Simulation summary

We ran SevenNet-l3i5 (machine-learned potential) on the Cu-Ag compound CuAg5 [Cmmm] (+1.5% biaxial strain parallel to (001)) and found that its volume is 17.2 Å³/atom. When MgGaSiN3 [Cc] (-1% biaxial strain parallel to (001)) is calculated with DFT-PBEsol, the electron effective mass is 0.31 m_e. We ran DFT-r2SCAN on CrNbF6 [P4/mmm] (spins ferromagnetic) and found that its volume is 15.9 Å³/atom. Measurements on CrNbF6 (I4/mmm) find a volume of 16.22 Å³/atom (293 K, diffraction). When the Li-In compound Li8In [I4/mmm] is calculated with DFT-PBEsol, the reflectance at 589 nm is 79.60 %, the refractive index at 589 nm is 0.653, the extinction coefficient at 589 nm is 3.175, the refractive index at 193 nm is 0.401 and the extinction coefficient at 193 nm is 1.086. We ran PET-OMAD-S (machine-learned potential) on zirconium ditelluride [P-3m1] and found that its lowest optical phonon at the zone centre (negative if imaginary) is 102.2 cm⁻¹. When tantalum disulfide [Fmm2] (in the TaSe2 lattice) is calculated with r²SCAN+D3(BJ), the density of states within about 0.2 eV of the Fermi level is 0.871 states/eV per atom and the mean Fermi velocity is 2.248 10⁵ m/s. When Sc4GaSeS2 [P2/m] is calculated with SevenNet-l3i5 (machine-learned potential) (remark: without LO-TO splitting), the highest zone-center phonon is 310 cm-1. We ran DFT-PBEsol on the tungsten platinum gallium sulfide W4PtGaS8 [F-43m] and found that its shear modulus (Hill average) is 15.65 GPa, its Young's modulus (Hill average) is 45.29 GPa, its elastic constant C11 is 152.4 GPa, its elastic constant C12 is 138.2 GPa, its elastic constant C44 is 26.32 GPa and its Poisson's ratio (Hill average) is 0.447. When Sr10N4SeS3 [P1] (-3% biaxial strain parallel to (010)) is calculated with HSE03, the volume is 24.3 Å³/atom. We ran DFT-r2SCAN on the Co-Cu compound CoCu5 [P2/m] (in the AlCu5 lattice) and found that its longitudinal speed of sound in a polycrystal is 4.721 km/s, its transverse speed of sound in a polycrystal is 2.321 km/s and its elastic Debye temperature is 339.6 K. We ran SevenNet-l3i5 (machine-learned potential) on the Hf-Co-Fe compound Hf2Co3Fe [R-3m] and found that its bulk modulus is 175 GPa. We ran DFT (LDA) on MgLi2SiS2Se2 [Fmm2] and found that its calculated band gap is 2.23 eV. When the tantalum cobalt selenide TaCoSe5 [Cmcm] (+2.25% uniaxial strain parallel to [100]) is calculated with DFT-HSE06, the density of states within about 0.4 eV of the Fermi level is 0.340 states/eV per atom. When MgCdZnHgTe4 [Pmm2] (-2% uniaxial strain parallel to [010]) is calculated with mBJ, the electron effective mass is 0.16 m_e. When the Ta-Al compound Ta5Al [Cmmm] (+1.5% uniaxial strain parallel to [010]) is calculated with DFT-PBEsol, the calculated band gap is 0.00 eV. When HfSiSe [P4/nmm] (-1% biaxial strain in the (100) plane) is calculated with PET-OMat-S (machine-learned potential), the lowest optical phonon at the zone centre (negative if imaginary) is 88.99 cm⁻¹.